formula; space group; system; measured; theory; result
Ru3Ga4; C2/m; Ag_Ru center (8-fold site), under -0.5% of biaxial strain in the (100) plane, 6.67% Ag; -; GGA-PBEsol; "cell length a 11.81 angstrom; lattice parameter b 4.047 angstrom; unit cell dimension c 5.072 angstrom; average distance from the dopant site to its 8 nearest neighbors 2.644 angstrom; volume change per atom 1.356 %"
Ta2HfSi6; C222; -; -; GGA-PBEsol; "cell length a 4.820 angstrom; lattice parameter b 8.297 angstrom; unit cell dimension c 6.638 angstrom; crystallographic density D_x 8.868 g/cm³; average nearest-neighbour interatomic distance 2.587 angstrom; shortest interatomic distance d_min 2.560 angstrom"
KMgAs; P63mc; Sb_Mg center, 1 in 8; -; GGA-PBEsol; "cell length a 4.471 angstrom; unit cell dimension c 11.26 angstrom; average distance from the dopant site to its 3 nearest neighbors 2.762 angstrom; volume change per atom 0.359 %"
Sr2FeCoO6; Fm-3m; -; -; LDA; cell length a 7.459 angstrom
Co (cobalt); Fm-3m; -; a = 3.544 Å (β, fcc, 298 K), density 8.8 g/cm³ (fcc, 298 K); GGA-PBEsol; "cell length a 3.465 angstrom; crystallographic density D_x 9.410 g/cm³; average nearest-neighbour interatomic distance 2.450 angstrom; shortest interatomic distance d_min 2.450 angstrom"
Ga5P4As; R3m; -; -; GGA-PBEsol; "cell length a 3.877 angstrom; unit cell dimension c 47.47 angstrom; crystallographic density D_x 4.414 g/cm³; average nearest-neighbour interatomic distance 2.362 angstrom; shortest interatomic distance d_min 2.351 angstrom"
ScAgSn; P31m; Al_Sn center (next to 6 Ag and 3 Sc), 1 in 9; -; r²SCAN; "cell length a 7.129 angstrom; unit cell dimension c 4.296 angstrom; average distance from the dopant site to its 9 nearest neighbors 2.766 angstrom; volume change per atom -1.397 %"
CuGaSe2 (copper gallium diselenide); P3m1; Al_Ga center, 1 in 9; -; GGA-PBEsol; "cell length a 3.946 angstrom; unit cell dimension c 6.444 angstrom; average distance from the dopant site to its 4 nearest neighbors 2.452 angstrom; volume change per atom -0.079 %"
FeSi-type PtAl; -; -; a = 4.864 Å (cubic chiral B20 (FeSi type), 300 K, powder XRD); r²SCAN; cell length a 4.877 angstrom
NbMo2ReS8; Pm; -; -; PBE+D3(BJ); "cell length a 7.010 angstrom; lattice parameter b 3.169 angstrom; unit cell dimension c 9.471 angstrom; crystallographic density D_x 5.800 g/cm³; average nearest-neighbour interatomic distance 2.397 angstrom; conventional-cell β 98.08 °"
La2Zr2O7 (lanthanum zirconate); Fd-3m; -; a = 10.786 Å (pyrochlore, single crystal, X-ray diffraction), density 6.05 g/cm³ (pyrochlore, ceramic, theoretical X-ray density, XRD lattice constant); GGA-PBEsol; "cell length a 10.74 angstrom; crystallographic density D_x 6.141 g/cm³; average nearest-neighbour interatomic distance 2.159 angstrom; average distance from La to its 8 nearest neighbors 2.540 angstrom"
VMoN2; P63/mmc; W_V center, 1 in 8; -; GGA-PBE; "cell length a 2.800 angstrom; unit cell dimension c 11.11 angstrom; average distance from the dopant site to its 6 nearest neighbors 2.095 angstrom; volume change per atom 1.151 %"
Sn3GeO8; Pmmm; Ga_Sn center (site 2 of 3), 1 in 6; -; GGA-PBE; "cell length a 3.137 angstrom; lattice parameter b 6.663 angstrom; unit cell dimension c 6.713 angstrom; average distance from the dopant site to its 6 nearest neighbors 1.998 angstrom; volume change per atom -2.011 %"
Ru2Ir2CuAl3; I-4m2; -; -; GGA-PBEsol; "cell length a 4.198 angstrom; unit cell dimension c 11.89 angstrom"
scandium aluminate perovskite; Pnma; As_O center (site 1 of 2), 4.17% As; -; GGA-PBE; "cell length a 5.346 angstrom; lattice parameter b 7.415 angstrom; unit cell dimension c 5.084 angstrom; average distance from the dopant site to its 4 nearest neighbors 2.417 angstrom; volume change per atom 5.430 %"
In5AlP6; P1; -; -; GGA-PBEsol; "cell length a 4.105 angstrom; lattice parameter b 7.103 angstrom; unit cell dimension c 10.85 angstrom"
Al4SbPAs2; Pm; -; -; GGA-PBEsol; "cell length a 5.735 angstrom; lattice parameter b 4.063 angstrom; unit cell dimension c 8.141 angstrom"
In7GaTeSe7; P3m1; As_Se center (site 4 of 7), 1 in 28; -; PBE+D3(BJ); "cell length a 4.056 angstrom; unit cell dimension c 32.88 angstrom; average distance from the dopant site to its 3 nearest neighbors 2.604 angstrom; volume change per atom -0.330 %"
Sn2Ge5Si5; Pm; -; -; GGA-PBEsol; "cell length a 7.015 angstrom; lattice parameter b 4.052 angstrom; unit cell dimension c 9.912 angstrom"
Ga4AlP5; -; slab model of the (100) surface, about 9 Å thick ({310} on the underlying cubic axes); -; GGA-PBE; "cell length a 5.505 angstrom; lattice parameter b 8.704 angstrom; average nearest-neighbour interatomic distance 2.383 angstrom; vertical height h between the lowest and highest atoms 8.985 angstrom"
SiGe; C2/c; -; -; GGA-PBEsol; "cell length a 7.840 angstrom; lattice parameter b 7.840 angstrom; unit cell dimension c 6.786 angstrom; crystallographic density D_x 3.927 g/cm³; average nearest-neighbour interatomic distance 2.376 angstrom; conventional-cell β 125.2 °"
Ga2Se2S; P1; As_Se center (site 1 of 4), 8.33% As; -; GGA-PBE; "cell length a 6.626 angstrom; lattice parameter b 6.700 angstrom; unit cell dimension c 6.723 angstrom; average distance from the dopant site to its 3 nearest neighbors 2.462 angstrom; volume change per atom -0.757 %"
IrRhAl2; P4/mmm; -; -; r²SCAN; "cell length a 2.984 angstrom; unit cell dimension c 5.977 angstrom; crystallographic density D_x 10.89 g/cm³; average nearest-neighbour interatomic distance 2.581 angstrom; shortest interatomic distance d_min 2.576 angstrom"
Si3C; C2/m; B substituting for C, 25% B; -; r²SCAN; "cell length a 11.82 angstrom; lattice parameter b 3.378 angstrom; unit cell dimension c 6.148 angstrom; mean separation between the doped site and its nearest neighbour (NN) 1.694 angstrom; volume change per atom 0.636 %"